formula; space group; case; theory; remark; result; expt.
CoAl3; R-3m; (11-20) surface, 5.6 Å film; PBEsol; -; net magnetic moment μ 0.21 μB per atom; -
SnTiO4; I41md; (110) surface, 4.7 Å film; rVV10; doubtful: it includes the strain energy of another functional's geometry; surface energy γ 1.13 J m-2; -
CuCa2O2Br2; I4/mmm, #139; two-dimensional (2D) nanosheet, 2 layers; PBE+D3(BJ); -; D(E) averaged from about 0.2 eV below to about 0.2 eV above EF 0.121 states/eV per atom; -
titanium oxide (TiO2); P3221, #154; -; PET-OMAD-S (machine-learned potential); -; average volume per atom 19.6 Å^3/atom; TiO2 (P42/mnm): volume = 10.41 Å³/atom (diffraction)
cobalt telluride (CoTe); P63/mmc, #194; (10-10) surface, 10.0 Å film; PBEsol; -; work function φ 4.62 eV; -
barium titanium tin oxide (Ba3Ti2SnO9); Cmmm, #65; -; LDA; doubtful: it includes the strain energy of another functional's geometry; ΔEf -3.20 eV atom⁻¹; -
ilmenite-type TiCdO3; -; -; BLYP; -; ΔEf -2.58 eV atom⁻¹; formation enthalpy = -1186.6 kJ/mol (hexagonal, 298 K)
magnesium zinc oxide (MgZnO2); P3m1, #156; neutral Mg-site vacancy (V(Mg)) (site 3 of 3), 36-atom cell; vdW-DF; -; "net spin magnetisation per cell 1.948 Bohr magnetons; largest single-site spin moment (m_max) 0.408 Bohr magnetons"; -
Mg3Sn intermetallic; P63/mmc, #194; (0001) surface, 7.7 Å film; r²SCAN+SOC; doubtful: it includes the strain energy of another functional's geometry; surface energy γ 0.53 J m-2; -
rutile SnO2; -; -; SevenNet-l3i5 (machine-learned potential); -; ΔEf -1.64 eV atom⁻¹; formation enthalpy = -580.8 kJ/mol (cassiterite, 298.15 K)
tantalum niobium carbide (TaNb3C4); Pm-3m, #221; neutral Nb antisite on the Ta site (Nb(Ta)), 32-atom cell; PBEsol; -; "mean outward relaxation of the nearest neighbours around the defect 0.011 Å; maximum change in position of a host atom 0.011 Å"; -
Al5PAs3Sb(11-20) slab; R3m, #160; 6.1 Å film; PBE+D3(BJ); -; electron affinity χ 4.96 eV; -
tantalum niobium oxide (TaNbO5); P2/m, #10; Hf atom occupying a Ta lattice site (Hf(Ta)), 1 in 4; PET-MAD-S 1.6 (machine-learned potential); -; energy of substitution 0.14 eV; -
TaWMo; Fmm2; (100) surface, 4.8 Å film; PBEsol; -; surface energy γ 3.79 J m-2; -
chromium oxide (CrO3); Ama2, #40; -; PBE+D3(BJ); -; "a 5.749 Å; b lattice parameter 8.478 Å; c 4.783 Å"; a = 5.743, b = 8.557, c = 4.789 Å (diffraction, on the paper's own axes)
alpha-quartz SiO2(0001) slab; -; 11.0 Å film; PBE; -; "average nearest-neighbor distance 1.603 Å; film thickness (nucleus to nucleus) 10.27 Å; shortest interatomic distance d_min 1.527 Å"; -
potassium zinc phosphide (K4ZnP2); R-3m, #166; (11-20) surface, 13.9 Å film; HSE06@PBE; -; theoretical electronic band gap 1.13 eV; -
indium gallium aluminum antimonide (InGaAlSb3); Imm2, #44; (100) surface, 8.9 Å film; HSE06; -; theoretical lowest direct band-gap energy E_dir 1.254 eV; -
HgCdSTe; R3m, #160; -; MACE-MPA-0 (machine-learned potential); -; ΔEf -0.30 eV atom⁻¹; -
TiC; -; (001) film, about 13 Å thick, with Hf for the outermost Ti; r²SCAN; -; D(E) averaged from about 0.2 eV below to about 0.2 eV above EF 0.151 states/eV per atom; -
ReSTe; F-43m, #216; -; PBE; doubtful: the gap is so narrow that the bands may be crossed or inverted; theoretical electronic band gap 0.14 eV; -
bismuth indium selenide (BiInSe3); -; neutral Se-site vacancy (V(Se)) (next to 3 Bi and 3 In) in a sheet, 35-atom cell; PBE; doubtful; ionization potential (IP) 5.15 eV; -
Al4PN3; P-43m, #215; -; PBEsol; -; "arithmetic mean of the Voigt and Reuss shear moduli 81.89 GPa; polycrystalline Young's modulus (Hill) 209.0 GPa; maximum zone-centre vibrational frequency of the computational cell 564.0 1/cm; AlN–AlP mixing energy (F-43m endmembers as reference) 270.5 meV atom⁻¹; polycrystalline Poisson's ratio ν (Hill average) 0.276; Vickers hardness predicted by an empirical model 12.37 GPa"; -
tungsten molybdenum oxide (WMoO6); P4/nmm, #129; -; r²SCAN; -; "a 5.294 Å; c 8.041 Å"; -
WNbS3Se; P3m1, #156; neutral Se antisite on the S site (Se(S)) (site 1 of 3), 24-atom cell, from the pure elements; r²SCAN; doubtful: it includes the strain energy of another functional's geometry; ΔEf 0.48 eV; -
hafnium zirconium nitride (HfZrN2); R-3m, #166; -; PBE; -; "D(E) averaged from about 0.2 eV below to about 0.2 eV above EF 0.307 states/eV per atom; average vF 8.504 10⁵ m/s"; -
NbVC; P3m1; -; PET-OMat-S (machine-learned potential); -; "C44 55.68 GPa; polycrystalline Poisson's ratio ν (Hill average) 0.338; longitudinal wave velocity of the polycrystalline aggregate 6.710 km/s; transverse wave speed cT in a polycrystalline solid 3.322 km/s; θD^el 476.7 K"; -
KLiTa2O6; C2; -; PBEsol; -; ΔEf -2.70 eV atom⁻¹; -
MgSn2Br6; P-31m; -; LDA+SOC; -; harmonic mean of the directional hole effective masses 0.491 m_e; -
Li2TaNbO6; R3; neutral Nb vacancy, 40-atom cell; PBE; -; "net spin magnetisation per cell 5 Bohr magnetons; largest single-site spin moment (m_max) 0.994 Bohr magnetons"; -
SnCeSrBaO6; Pmmm, #47; -; PBEsol; doubtful: the cell and its end members may not have kept one structure; Ba2CeSnO6–Sr2CeSnO6 mixing energy (P4/mmm endmembers as reference) 0.597 meV atom⁻¹; -
hafnium zirconium titanium chloride (Hf2ZrTiCl16); P1, #1; -; SevenNet-0+D3(BJ) (machine-learned potential); -; ΔEf -1.93 eV atom⁻¹; -